cubic C(110)/ScAlN2(110) [wurtzite (10-10)] stack, lattice match 2 by r2SCAN+rVV10 with HSE06 band edges → valence-band edge of C above that of ScAlN2 1.23 eV, conduction-band edge of C above that of ScAlN2 2.32 eV
K2SnCl6(110)/InP(110) stack by r2SCAN+rVV10 with HSE06 band edges → valence-band edge of K2SnCl6 above that of InP -2.55 eV, conduction-band edge of K2SnCl6 above that of InP -0.239 eV
rhombohedral GeTe(11-20) with a Fe2B(101) overlayer by r2SCAN+rVV10 with HSE06 band edges (remark: this method failed a lab check: a barrier's change between two metals on one substrate) → n-type barrier height 0.650 eV
GeSe/WS2 vdW heterojunction by HSE06 with r2SCAN's spin-orbit shift → calculated energy gap of WS2 2.04 eV, calculated energy gap of GeSe 1.82 eV
AlF3(01-12)/Ge(111) stack, lattice match 3 by r2SCAN+rVV10 with HSE06 band edges → valence-band edge of AlF3 above that of Ge -7.41 eV, conduction-band edge of AlF3 above that of Ge 2.66 eV
Ga2(HPO3)3 (P6_3/m) by r2SCAN → volume per atom 12 Å^3/atom [experiment: volume = 11.55 Å³/atom (diffraction)]
Fd-3m LiGa(111) on P-3m1 Ge2Sb2Te5(0001) by r2SCAN+rVV10 (remark: this method failed a lab check: work of separation) → work per unit area to separate the interface into two free surfaces 0.546 J/m²
SrCaSi(001) with a TiAl(101) overlayer by r2SCAN+rVV10 → shortest distance across the interface 2.67 Å, interface dipole 1.94 eV
GaGeTe/SnSe vdW heterojunction by r2SCAN+rVV10 → E_bind 17.7 meV/Å², interface spacing 3.54 Å, interface dipole -0.111 eV
R-3m BaGeF6(01-12) on Pna21 BeSiN2(010) by r2SCAN+rVV10 with HSE06 band edges → valence-band edge of BaGeF6 above that of BeSiN2 -4.14 eV, conduction-band edge of BaGeF6 above that of BeSiN2 -2.09 eV
SiC(100) [F-43m] with a LaN(100) overlayer by r2SCAN+rVV10 → shortest distance across the interface 1.70 Å
F-43m SiC(100) on P42/mnm TiO2(100), fit 2 by r2SCAN+rVV10 → work per unit area to separate the interface into two free surfaces 2.58 J/m², shortest distance across the interface 1.29 Å, interface dipole 0.469 eV
MgI2/MoS2 vdW heterojunction by HSE06 with r2SCAN's spin-orbit shift → calculated energy gap of MoS2 2.07 eV, calculated energy gap of MgI2 4.25 eV
PtAs2(110)/MoSe2(0001) stack by r2SCAN+rVV10 with HSE06 band edges → valence-band edge of PtAs2 above that of MoSe2 0.0959 eV
SiO2(001) [I-42d] with a CaTe(100) overlayer, lattice match 2 by r2SCAN+rVV10 → shortest distance across the interface 2.21 Å
junction between LaxY1−xScO3 (x = 0.5) and KxAg1−xNbO3 (x = 0.5), pseudomorphic on SrTiO3(001) by a dielectric-dependent hybrid+SOC (remark: this method failed a lab check: barrier for electrons) → conduction-band edge of K0.5Ag0.5NbO3 above that of La0.5Y0.5ScO3 -3.21 eV
trigonal SiO2(10-10) with a NbAu2(10-10) overlayer by r2SCAN+rVV10 → shortest distance across the interface 1.96 Å
MoTeSe on WTe2 by r2SCAN+rVV10 → E_bind 17.6 meV/Å², interface spacing 3.68 Å, interface dipole 0.126 eV
C2/c Nb2O5(100) on P-3m1 Ba5Nb4O15(0001) by r2SCAN+rVV10 → work per unit area to separate the interface into two free surfaces 0.768 J/m², shortest distance across the interface 2.05 Å, interface dipole 2.15 eV
P21/c MoO2(100) on Fm-3m Al(111) by r2SCAN+rVV10 → work per unit area to separate the interface into two free surfaces 2.05 J/m², shortest distance across the interface 1.79 Å, contact potential difference 0.197 eV
SnF3(100) with a ZrGe2(010) overlayer by r2SCAN+rVV10 → shortest distance across the interface 1.96 Å, interface dipole -2.11 eV
Hf impurity in Al at T = 450 K by r2SCAN → solute misfit volume 7.57 Å3
hexagonal GaN(10-10) with a Mo(100) overlayer by r2SCAN+rVV10 → shortest distance across the interface 2.08 Å, interface dipole -0.610 eV
RuSb2(010)/Cu2O(110) stack by r2SCAN+rVV10 with HSE06 band edges → valence-band edge of RuSb2 above that of Cu2O 0.652 eV, conduction-band edge of RuSb2 above that of Cu2O -0.779 eV
single-layer WSe2 on a Ti(11-20) electrode by r2SCAN+rVV10 (remark: the sheet didn't stay whole) → unrelaxed work of adhesion 1.85 J/m², interfacial separation d_int 2.31 Å, contact work function 3.28 eV, vacuum-level shift ΔE_vac upon sheet adsorption 0.852 eV
Rh(001) on NaTaO3(001) (orthorhombic perovskite structure) by r2SCAN+rVV10 with HSE06 band edges → n-type barrier height 0.886 eV
TiO2(100) [P4_2/mnm]/ScN(100) stack by r2SCAN+rVV10 with HSE06 band edges → valence-band edge of TiO2 above that of ScN -2.95 eV, conduction-band edge of TiO2 above that of ScN -0.500 eV
WS2(0001)/SnO(001) stack by r2SCAN+rVV10 with HSE06 band edges → valence-band edge of WS2 above that of SnO -0.960 eV, conduction-band edge of WS2 above that of SnO 0.302 eV
junction between AgTaO3 and PbTiO3, pseudomorphic on SrTiO3(001) by a dielectric-dependent hybrid+SOC (remark: this method failed a lab check: barrier for electrons) → conduction-band edge of PbTiO3 above that of AgTaO3 -0.308 eV
KAlF4(102) with a Pt2Si(100) overlayer by r2SCAN+rVV10 (remark: this method failed a lab check: work of separation) → work per unit area to separate the interface into two free surfaces 0.273 J/m²
PbS(100) with a Ni2B(110) overlayer, lattice match 2 by r2SCAN+rVV10 → shortest distance across the interface 2.17 Å, interface dipole 0.812 eV
cubic GaN(100)/Si(111) stack, lattice match 4 by r2SCAN+rVV10 with HSE06 band edges → valence-band edge of GaN above that of Si -1.47 eV, conduction-band edge of GaN above that of Si 0.413 eV [experiment: the interface of GaN with Si: valence band offset = 1.8 eV (in size), conduction band offset = 0.5 eV (in size)]